compound, symmetry, system, method, highest spin moment of any atom [Bohr magnetons], experiment
CrSiTe3, R-3, -, rev-vdW-DF2, 3.023, "ordered moment = 2.8 μB (rhombohedral van der Waals layered, single crystal, for Cr, 2 K, isothermal magnetization)"
rutile F₂Mn, -, "Bi incorporated on the Mn sublattice, substitution level 1/8", r2SCAN+rVV10, 4.248, -
Al₂As₃Ga₂P, P1, "neutral Ga-on-As antisite (site 3 of 3), 32-atom supercell", r2SCAN, 0.261, -
wurtzite AlN, P63mc, "C substituting for N, under +0.75% of biaxial strain in the (0001) plane, 1 in 18", PBE+D4, 0.577, -